Simulation summary

When PtSiZr in Pnma (+5.4% shear strain between [001] and [010]) is calculated with MACE-MPA-0 (machine-learned potential) (remark: without LO-TO splitting), the top zone-centre optical mode is 354 1/cm.

We ran MACE-MPA-0 (machine-learned potential) on AlGaS₃ in R-3 (remark: without LO-TO splitting) and found that its top zone-centre optical mode is 353 1/cm.

We ran SevenNet-l3i5 (machine-learned potential) on alpha-cristobalite silica in P4₁2₁2 (+2% uniaxial strain along [001], other dimensions held) (remark: without LO-TO splitting) and found that its top zone-centre optical mode is 1182 1/cm. Measurements on unstrained SiO2 (P41212) find a highest zone-centre phonon of 1196 cm⁻¹ (powder, infrared spectroscopy).

We ran Stillinger-Weber (force field) on Cd2SSe in P3m1 (remark: without LO-TO splitting) and found that its top zone-centre optical mode is 363 1/cm.

When Mg2CdZnO4 in P3m1 (-1% biaxial strain in the (11-20) plane) is calculated with PET-OMat-S (machine-learned potential) (remark: without LO-TO splitting), the top zone-centre optical mode is 610 1/cm.

When WMoSe4 in P-6m2 (+2.25% biaxial strain in the (0001) plane) is calculated with rev-vdW-DF2 (remark: without LO-TO splitting), the top zone-centre optical mode is 334 1/cm.

We ran PBE on delta′-niobium nitride (remark: without LO-TO splitting) and found that its top zone-centre optical mode is 639 1/cm.

When FeRuTe₄ in P2/m (+2% uniaxial strain along [010]) is calculated with LDA (remark: without LO-TO splitting), the top zone-centre optical mode is 280 1/cm.

When a 2D sheet of vanadium diselenide is calculated with SevenNet-0 (machine-learned potential) (remark: without LO-TO splitting), the top zone-centre optical mode is 275 1/cm.

We ran PET-OMat-S+D3(BJ) (machine-learned potential) on AsIn₃P₂ in P3m1 (-1.5% biaxial strain in the (0001) plane) (remark: without LO-TO splitting) and found that its top zone-centre optical mode is 328 1/cm.

We ran rev-vdW-DF2 on Ge2SSe in Pmn21 (remark: without LO-TO splitting) and found that its top zone-centre optical mode is 291 1/cm.

We ran PBE on As₃Sr₄ in I-43d (remark: without LO-TO splitting) and found that its top zone-centre optical mode is 146 1/cm.